Simulation summary

Calculations on CuAgAl2Te4 in P1, No. 1 (under biaxial strain of +3% in the (001) plane) with r2SCAN yield a cell volume per atom of 30.2 A^3/atom.
With PBEsol, we obtain for LiAlSiS4 in I-4 a cell volume per atom of 21.0 A^3/atom.
Calculations on ZrTa2Fe3 in P4/mmm, No. 123 (ferromagnetic (100) sheets with alternating magnetization) with r2SCAN yield a cell volume per atom of 14.9 A^3/atom.
With PBEsol, we obtain for CdSiCl6 in R-3 a cell volume per atom of 21.7 A^3/atom.
Calculations on AlSI in P21/m with PET-OMat-S+D3(BJ) (machine-learned potential) yield a cell volume per atom of 29.2 A^3/atom.
Calculations on TlPS3 in Immm, No. 71 with r2SCAN yield a cell volume per atom of 25.5 A^3/atom. In experiments on TlPS3 (Immm), the volume is 24.65 Å³/atom (diffraction).
With PBEsol, we obtain for Co4P4Se3S in R3, No. 146 a cell volume per atom of 13.8 A^3/atom.
With PBEsol+D3(BJ), we obtain for CClN in Pmmn, No. 59 (P = 1.5 GPa) a cell volume per atom of 16.4 A^3/atom. When CClN (Pmmn) at ambient pressure is measured, the volume is 21.63 Å³/atom (diffraction).
With Stillinger-Weber (force field), we obtain for ZnHg4S4Se in P1, No. 1 a cell volume per atom of 24.6 A^3/atom.
Calculations on MnFe8Pt3Pd4 in P4mm, No. 99 with HSE12s yield a cell volume per atom of 15.0 A^3/atom.
Calculations on MgMnCu4Cd2 in P4/mmm, No. 123 with PBEsol yield a cell volume per atom of 14.5 A^3/atom.
With HSE06, we obtain for TaGeW2Si2 in Amm2 a cell volume per atom of 15.0 A^3/atom.
With rVV10, we obtain for CO2 in Pbcn (-1.5% biaxial strain in the (100) plane) a cell volume per atom of 14.0 A^3/atom. Experiment gives unstrained CO2 (Pa-3) a volume of 14.82 Å³/atom (150 K, diffraction).
With rVV10, we obtain for TiSHI in R3m, No. 160 a cell volume per atom of 18.0 A^3/atom.
Calculations on Mo4W5 in C2/m, No. 12 (under biaxial strain of -1% in the (001) plane) with PBEsol yield a cell volume per atom of 15.4 A^3/atom.
Calculations on CsRbLiSb in P21/m, No. 11 with PBEsol yield a cell volume per atom of 39.8 A^3/atom.
Calculations on MnPd3Ni12 in P4/mmm, No. 123 with HSE06 yield a cell volume per atom of 12.4 A^3/atom.
Calculations on Y2Rh2Co in Immm (at 15 GPa) with SevenNet-l3i5 (machine-learned potential) yield a cell volume per atom of 17.6 A^3/atom.
With r2SCAN, we obtain for Pb2CaNAs in P4/mmm, No. 123 a cell volume per atom of 23.5 A^3/atom.
Calculations on Al2PSb in P3m1 with PET-MAD-S 1.6 (machine-learned potential) yield a cell volume per atom of 24.8 A^3/atom.
Calculations on Zn4Sb2S in I4/mmm, No. 139 with r2SCAN yield a cell volume per atom of 22.4 A^3/atom.
Calculations on Al2TeS in P4/mmm with r2SCAN yield a cell volume per atom of 21.5 A^3/atom.
With PBEsol, we obtain for Mn7CuN2 in P4/mmm (remark: doubtful) a cell volume per atom of 10.3 A^3/atom.
Calculations on CaAl2O4 in P21/m, No. 11 with r2SCAN yield a cell volume per atom of 10.3 A^3/atom. Measurements on CaAl2O4 (P21/c) find a volume of 12.73 Å³/atom (diffraction).